ZrW2AlC4 (space group C2/m) by r2SCAN meta-GGA => density of states within about 0.2 eV of the Fermi energy 0.287 states/eV per atom
SiO2 (space group Ia-3d), +1.5% biaxial strain in the (111) plane by BKS (force field) => volume 17.9 Å3/atom; vs expt.: unstrained SiO2 (P3121): volume = 12.58 Å³/atom (diffraction)